Formula; Symmetry; Case; Theory; Volume [Å³/atom]; expt.
tetragonal CaTiO3; I4/mcm; -; r²SCAN; 11; volume 11.76 Å³/atom (298 K, diffraction)
spinel sodium tungstate; -; -; CHGNet 0.3.0 (machine-learned potential); 14; volume 13.59 Å³/atom (298 K, diffraction)
beta-tridymite SiO2; P63/mmc; +0.8% biaxial strain in the (10-10) plane; PET-MAD-S 1.6 (machine-learned potential); 17; unstrained SiO2 (P63/mmc): volume 15.23 Å³/atom (diffraction)
GeSi7; Amm2; -; RPBE; 21; -